TiAs2S6 (R3), +1.5% biaxial strain in the (0001) plane, other dimensions held by HSE06+D3 -> computed bandgap 2.28 eV
NiAs-type IrSn (P63/mmc), +1.5% biaxial strain in the (11-20) plane, other dimensions held by DFT-PBEsol (remark: without LO-TO splitting) -> highest-frequency Γ mode without LO–TO splitting 163 cm^-1
RhPt3B4 (C222) by r2SCAN+SOC -> DOS near EF (about ±0.4 eV) 0.235 states/eV per atom
Ru4Al9In3 (P2/m) by DFT-HSE06 -> computed bandgap 0.00 eV
rhombohedral ZrSn3S6Se2 (R-3m) by evGW0@r2SCAN -> computed smallest direct gap 1.606 eV
monoclinic La4AsPBr4 (C2/m) by HSE06+D3(BJ) -> computed bandgap 0.00 eV
Na2CdI4 (Cmmm) by DFT-r2SCAN -> calculated density 4.273 g/cm³, average nearest-neighbor distance 3.078 Å, lattice constant a 9.179 Å, cell parameter along the b axis 12.78 Å, c 4.412 Å, d_avg (I site to first-shell neighbours) 3.141 Å
Na2NiZnO4 (P2/m), +2.4% uniaxial strain along [100] by DFT-HSE06 (remark: doubtful) -> computed bandgap 1.13 eV
trigonal silver aluminum telluride (P3m1) by HSE03 -> cell volume per atom 26.9 Å^3/atom [experiment: AgAlTe2 (I-42d): volume 29.31 Å³/atom (diffraction)]
monoclinic ordered Sn0.5Ge0.5S0.75Se0.25 (Cm), +2% biaxial strain in the (001) plane by DFT-PBEsol -> lattice constant a 13.56 Å, cell parameter along the b axis 4.028 Å, c 6.816 Å, calculated density 5.038 g/cm³, average nearest-neighbor distance 2.608 Å, shortest center-to-vertex distance in the Ge coordination polyhedron 2.461 Å
CaInLaGa (F-43m) by vdW-DF-C09 -> cell volume per atom 27.2 Å^3/atom
monoclinic La2Fe2Al2C (C2/m), +1.6% biaxial strain in the (001) plane, other dimensions held by DFT-PBEsol (remark: without LO-TO splitting) -> highest-frequency Γ mode without LO–TO splitting 842 cm^-1
Nb3MoRu2 (Cmmm), +1.5% biaxial strain in the (001) plane by DFT-r2SCAN (remark: without LO-TO splitting) -> highest-frequency Γ mode without LO–TO splitting 237 cm^-1
monoclinic ordered HgS0.25Te0.5Se0.25 (Cm) by DFT-r2SCAN -> average nearest-neighbor distance around Se (CN = 4) 2.706 Å, average nearest-neighbor distance around Te (CN = 4) 2.816 Å
triclinic ordered Hf0.5Ti0.5SnS2Se2 (P1) by r2SCAN+D3(BJ) -> cell volume per atom 23.8 Å^3/atom
trigonal ZrHfNbN3 (P3m1), -1.5% biaxial strain in the (0001) plane by DFT-HSE06 -> DOS near EF (about ±0.2 eV) 0.276 states/eV per atom, strain energy 8.823 meV atom⁻¹, ⟨σ∥⟩ (tension positive) -7.675 GPa
TiPdCuIn (F-43m) by PET-OMat-S (machine-learned potential) -> wavenumber of the lowest-lying optical phonon at the Brillouin zone centre (negative if imaginary) 108.5 cm^-1
tetragonal CaRuO4 (I4_1/a) by MACE-MPA-0 (machine-learned potential) -> wavenumber of the lowest-lying optical phonon at the Brillouin zone centre (negative if imaginary) 74.34 cm^-1
tetragonal TiV2Ir (P4_2/mmc) by DFT-r2SCAN -> lattice constant a 4.810 Å, c 4.870 Å, calculated density 10.08 g/cm³, average nearest-neighbor distance 2.469 Å
trigonal Hf2SnPtS8 (P3m1) by DFT (LDA) -> computed bandgap 0.63 eV
trigonal SnSc4Te7 (P-3m1) by DFT (LDA) -> computed bandgap 0.15 eV
orthorhombic NiAuIn (Imma), +1% uniaxial strain along [010] by DFT-PBEsol -> cell volume per atom 18.0 Å^3/atom
tetragonal Ta3Cr (P4/mmm), +2% biaxial strain in the (100) plane by MS1 -> cell volume per atom 16.4 Å^3/atom
Sn3S4Se2 (Cm) by PET-OMAD-S+D3(BJ) (machine-learned potential) -> GH 23.71 GPa, aggregate Young's modulus Y (VRH) 60.08 GPa, isotropic Poisson ratio (VRH) 0.267